* In2AlSb3 (indium aluminum antimonide) [I4/mmm, tetragonal], -1.5% uniaxial strain along [110]: PBEsol volume per atom 25.8 Å³/atom
* C2H2N4O12 [P2_1/c, monoclinic], -1.2% biaxial strain in the (010) plane: rVV10 volume per atom 11.1 Å³/atom [experiment: unstrained C2H2N4O12 (P21/c): volume 11.43 Å³/atom (173 K, diffraction)]
* Ag3TeO3F3 [R3]: GW (G0W0 from r2SCAN) theoretical direct band gap 1.786 eV
* MoSe2 (molybdenum(IV) selenide) [P2_1/m, monoclinic]: r2SCAN+D3(BJ) volume per atom 21.3 Å³/atom
* intermetallic LiVPtZn [F-43m, cubic]: HSE06 (remark: doubtful: a missing or small moment may come from starting with too little spin, or none) formation enthalpy -0.44 eV atom⁻¹
* Ti2Nb2Si3 (titanium niobium silicide) [R-3m, rhombohedral]: r2SCAN density ρ 5.099 g/cc, average nearest-neighbour interatomic distance 2.551 Å, a 4.015 Å, c-axis length 25.60 Å, avg. NN distance at the Si site (6 neighbors) 2.579 Å
* TiSnPtSe6 (titanium tin platinum selenide) [P3m1, trigonal], +2% uniaxial strain along [1-100]: rev-vdW-DF2 volume per atom 23.2 Å³/atom
* Cd3HgS4 [Pmm2]: PET-OMat-S (machine-learned potential) volume per atom 26.3 Å³/atom
* Mg2SnSe4 [Fd-3m], -0.8% biaxial strain in the (001) plane: r2SCAN density ρ 4.666 g/cc, average nearest-neighbour interatomic distance 2.599 Å, shortest Se nearest-neighbour distance 2.564 Å, maximum distance from Se to its first-shell neighbors 2.707 Å, εzz (z normal to the (001) plane) 0.983 %
* MgLaIrGe2 (magnesium lanthanum iridium germanide) [I-4m2, tetragonal], +2.4% uniaxial strain along [001]: r2SCAN average strain perpendicular to the loading direction -0.694 %
* C4H16Cl6N2Pt [Immm, orthorhombic], -2.4% uniaxial strain along [100], other dimensions held: mBEEF (remark: doubtful) conduction-band effective mass 1.57 m0
* TiPdSi (titanium palladium silicide) [P-62m, hexagonal]: TPSS density of states N(E) averaged over approximately EF ± 0.2 eV 0.546 states/eV per atom